We ran PBE on LaHg2 (#191) (remark: without LO-TO splitting) and found that its highest optical phonon frequency at Γ is 110 cm-1.
When Sb2WSe6 (#41) is calculated with PET-OMAD-S (machine-learned potential) (remark: without LO-TO splitting), the highest optical phonon frequency at Γ is 301 cm-1.
When Y2Mn2N3Cl3 (#187) is calculated with PBE, the density of states within about 0.2 eV of the Fermi energy is 0.189 states/eV per atom and the max. atomic spin moment ms is 3.695 Bohr magnetons.
We ran MS2 on Nb3Cu (#221) (fixed Zr3Cu cell) and found that its density of states within about 0.2 eV of the Fermi energy is 1.592 states/eV per atom and its Fermi velocity averaged over the Fermi surface is 2.966 10⁵ m/s.
When Ag6InSn (P4/mmm) (-4.5% biaxial strain in the (001) plane) is calculated with WC, the density of states within about 0.2 eV of the Fermi energy is 0.292 states/eV per atom.
When LiRhGa2 (#225) is calculated with PBEsol, the elastic constant C44 is 86.55 GPa and the Voigt-Reuss-Hill Poisson ratio ν_VRH is 0.346.
When TiTaN2 (#156) (+0.8% (0001) biaxial strain) is calculated with PBE, the density of states within about 0.2 eV of the Fermi energy is 0.698 states/eV per atom and the Fermi velocity averaged over the Fermi surface is 2.778 10⁵ m/s.
When GaB2Al3As6 (#157) is calculated with PBEsol, the cell length a is 6.531 Å, the c is 6.327 Å, the density ρ is 4.418 g cm⁻³ and the mean distance to the closest neighbouring atom is 2.235 Å.
We ran GW (G0W0 from PBEsol) on wurtzite zinc monosulfide (#186) and found that its calculated Eg^dir is 3.397 eV. As measured, ZnS (P63mc) has a band gap of 3.87 eV.
We ran WC on TiNbN2 (#166) (remark: doubtful: it includes the strain energy of another functional's geometry) and found that its ΔE (vs. Pmm2 phase) is -124.2 meV atom⁻¹.
We ran LDA on fcc elemental antimony (#225) and found that its cell volume per atom is 26 Å^3/atom. Experimentally, it has a volume of 24.49 Å³/atom (diffraction).
We ran PBE on CaCu3Pt4O12 (#204) (fixed CaCu3Mn4O12 cell) and found that its mean distance to the closest neighbouring atom is 1.913 Å and its avg. NN distance at the Pt site (6 neighbors) is 1.951 Å.
When gamma-indium(II) selenide (#160) (uniaxial strain ∥ [11-20]: +1%) is calculated with PET-MAD-S 1.6+D3(BJ) (machine-learned potential), the cell volume per atom is 29 Å^3/atom.
We ran LDA on fluorite-type CoSi2 (Fm-3m) (-1% biaxial strain in the (001) plane) and found that its density of states within about 0.2 eV of the Fermi energy is 0.329 states/eV per atom, its Fermi velocity averaged over the Fermi surface is 7.676 10⁵ m/s, its strain energy per atom is 1.844 meV atom⁻¹ and its mean biaxial stress (tension positive) is -2.423 GPa.
When Ti2NbCN2 (Amm2) is calculated with PET-OMAD-S (machine-learned potential), the lowest zone-centre optic mode frequency (negative when imaginary) is 133.0 cm-1.
We ran PBE+D3(BJ) on Zn2NCl (#160) ((0001) in-plane biaxial strain of +2%, no out-of-plane cell relaxation) and found that its mean distance to the closest neighbouring atom is 2.065 Å, its shortest bond length from Cl to its first coordination sphere is 2.447 Å and its longest center-to-vertex distance in the Cl coordination polyhedron is 2.447 Å.